Computed values

In experiments on PbTe (Fm-3m), the volume is 33.60 Å³/atom (diffraction). Calculations on rock-salt PbTe (space group Fm-3m, #225) with DFT (LDA) yield a cell volume per atom of 32.9 Å³/atom.
With DFT (PBEsol), we obtain for cubic ScAg2Al (space group Fm-3m, #225) an incompressibility of 107 GPa.
Calculations on rhombohedral ordered Sc0.5Al0.5N (space group R3m, #160) with DFT (PBEsol) yield a single-crystal elastic constant C33 of 332.1 GPa, a single-crystal elastic constant C44 of 31.50 GPa, a νH of 0.348, a polycrystalline longitudinal sound velocity of 8.471 km/s, a shear sound speed (polycrystalline) of 4.094 km/s and a Debye temperature from elastic constants of 593.1 K.
With EAM (force field), we obtain for B2 MgPd ((001) plane strained biaxially by +2%) a total energy per atom referenced to zero strain of -0.867 meV/atom and an average in-plane stress (σxx + σyy)/2 (tensile > 0) of -0.282 GPa.
With DFT (r2SCAN), we obtain for hexagonal CaCuP (space group P63/mmc, #194) a cell volume per atom of 18.3 Å³/atom.
With EAM (force field), we obtain for AuCu I ((001) plane strained biaxially by +1.5%) a lowest zone-center optical phonon frequency (negative if imaginary) of 147.6 cm⁻¹.
When LaIr2 (Fd-3m) is measured, a = 7.688 Å (C15 Cu2Mg type). Calculations on C15 LaIr2 with DFT (PBEsol) yield a density ρ of 15.59 g/cm^3, an average distance from each atom to its closest neighbor of 2.857 Å, a unit cell dimension a of 7.640 Å and a mean bond length between the La site and its 16 nearest neighbours of 3.203 Å.
When InSb (cubic, F-43m) at ambient pressure is measured, the band gap is 0.18 eV (300 K). With PBEsol0, we obtain for InSb-I (under 6 GPa) a calculated smallest direct gap of 1.484 eV.
Calculations on trigonal GaBPSb (space group P3m1, #156) ((0001) plane strained biaxially by +3%) with MACE-MPA-0+D3(BJ) (machine-learned potential) yield a cell volume per atom of 20.2 Å³/atom.
Calculations on HfTiC (space group Cmmm) with PET-MAD-S 1.6 (machine-learned potential) yield a formation energy from the elements of -0.77 eV per atom.
With DFT (r2SCAN), we obtain for hexagonal TiGe (space group P63/mmc, #194) an average DOS within approximately ±0.2 eV of the Fermi level of 0.271 states/eV per atom, a Drude ħω_p (rms average over x, y and z) of 1.864 eV, a Drude plasma frequency for light polarized in the basal plane of 1.401 eV, an unscreened plasma frequency along c of 2.548 eV, a ρ0λ averaged over transport directions of 54.52 10⁻¹⁶ Ω m² and a ρλ perpendicular to the c-axis of 83.60 10⁻¹⁶ Ω m².
With PBE+D3, we obtain for In2AlP2As (space group I-4m2) a hole effective mass mh* harmonically averaged over directions of 0.152 m₀.